Computed values

r2SCAN gives CaZn3Al (I4mm) (at 2 GPa) a density of states within about 0.2 eV of the Fermi level of 0.381 states/eV per atom.
r2SCAN gives SrAg4Sb2 (R-3m) (+3% uniaxial strain along [11-20], other dimensions held) a lowest optical phonon at the zone centre (negative if imaginary) of 24.33 cm⁻¹.
optPBE-vdW predicts that ZrFeNiSi2 (I-4m2) has a calculated band gap of 0.00 eV.
vdW-DF2 gives epsilon-Cu3Sn (Pmmn) (remark: doubtful: it relaxed to a cell whose proportions differ from the given one's by over 8%) a volume of 16.9 Å³ per atom. In the lab, it shows a volume of 14.05 Å³/atom (diffraction).
HSE06 gives GaAl2Sb3 (P3m1) a calculated smallest direct gap of 1.195 eV.
PET-OMat-S (machine-learned potential) gives MgZn3Se2Te2 (Pm) (remark: without LO-TO splitting) a highest zone-center phonon of 268 cm⁻¹.
PBEsol predicts that K2SnH6 (P-3m1) has an elastic Debye temperature of 308.1 K.
r2SCAN predicts that BiFeB2O6 (R-3) (on the lattice of YFeB2O6) (remark: without LO-TO splitting) has a highest zone-center phonon of 1275 cm⁻¹.
PET-OMAD-S (machine-learned potential) gives HfScNi4Si4 (Cmmm) a shear modulus (Hill average) of 63.84 GPa, a Young's modulus (Hill average) of 169.3 GPa, a highest zone-centre vibration of the computed cell of 501.1 cm⁻¹, an energy of mixing from ScNi2Si2 and HfNi2Si2 in the I4/mmm structure of -2.340 meV/atom, a Poisson's ratio (Hill average) of 0.326 and a longitudinal speed of sound in a polycrystal of 5.914 km/s.
r2SCAN predicts that In2PdNi (P4/mmm) has a formation energy of -0.31 eV per atom.
PBEsol gives ZnTa3B8 (P6/mmm) (on the lattice of MgTa3B8) a density of states within about 0.4 eV of the Fermi level of 0.233 states/eV per atom.
r2SCAN-L predicts that Y6Cd2AlIn3 (I4mm) has a density of states within about 0.4 eV of the Fermi level of 0.636 states/eV per atom.
PBEsol predicts that AlIn2Ga2As5 (Cm) (remark: doubtful: the gap is so narrow that the bands may be inverted) has an electron effective mass of 0.02 electron masses.
DD-PBE0 predicts that orthorhombic SiS2 (Ibam) (-2.25% uniaxial strain along [010], other dimensions held) has a calculated smallest direct gap of 4.792 eV.
LDA predicts that ZrTa2C (Cmmm) (remark: without LO-TO splitting) has a highest zone-center phonon of 756 cm⁻¹.
HSE06 gives LuBiV2O8 (I-4) a calculated smallest direct gap of 3.840 eV, a shear modulus (Hill average) of 58.93 GPa, a Young's modulus (Hill average) of 156.3 GPa, an elastic constant C11 of 245.0 GPa, an elastic constant C12 of 127.2 GPa and an elastic constant C13 of 103.5 GPa.
PET-MAD-S 1.6 (machine-learned potential) predicts that ZnGa2SnAs4 (I-42m) (remark: without LO-TO splitting) has a highest zone-center phonon of 250 cm⁻¹.
PBEsol+SOC predicts that ordered MnSe0.125Te0.875 (P3m1) (remark: not the ground state) has a magnetic moment of 2.49 μB per atom.
PET-MAD-S 1.6+D3(BJ) (machine-learned potential) predicts that In4BAsP2Sb2 (Cm) has a formation energy of -0.13 eV per atom.
HSEsol gives SiC (P3m1) (+1.5% biaxial strain in the (11-20) plane) a lowest optical phonon at the zone centre (negative if imaginary) of 168.8 cm⁻¹.
r2SCAN gives NbRhNi2 (P4/mmm) a volume of 12.9 Å³ per atom.
HSE06 gives Rb2Ga2SiGe (P-6m2) (+3% biaxial strain in the (0001) plane, other dimensions held) a calculated band gap of 0.41 eV.
HSE06 predicts that marcasite FeTe2 (Pnnm) (at 3 GPa) has a calculated band gap of 1.11 eV. As measured, FeTe2 (Pnnm) at ambient pressure has a band gap of 0.35 eV (electrical transport).
MS-PBEl predicts that LaCu2B2C (I4/mmm) has a volume of 12.5 Å³ per atom.
PBEsol predicts that Ba4O3 (P-43m) (+1.2% biaxial strain in the (111) plane) has an energy relative to the unstrained cell of 1.416 meV/atom and a mean in-plane stress, positive in tension of 0.607 GPa.
PET-OMat-S (machine-learned potential) predicts that Cu2ZrP2 (P-3m1) (+4.5% uniaxial strain along [0001], other dimensions held) has an energy relative to the unstrained cell of 17.61 meV/atom and a uniaxial stress, positive in tension of 7.802 GPa.
LDA gives Ga4Te2SeS (R3m) a formation energy of -0.41 eV per atom.
HISS gives La4S4TeSe (C2/m) a bulk modulus of 49 GPa.
LAK gives ordered Ga0.75Al0.25Sb (Pm) (remark: doubtful: it includes the strain energy of another functional's geometry) a formation energy of -0.25 eV per atom.
r2SCAN0 gives elpasolite (NaK2AlF6) a calculated band gap of 10.97 eV.
HSE06 gives TiCu3 (Pmmn) (-3% uniaxial strain along [010]) a lowest optical phonon at the zone centre (negative if imaginary) of 88.23 cm⁻¹.
r2SCAN+D3(BJ) predicts that InBiO4 (Cmmm) (+0.75% biaxial strain in the (001) plane) has an energy relative to the unstrained cell of 1.097 meV/atom and a mean in-plane stress, positive in tension of 1.754 GPa.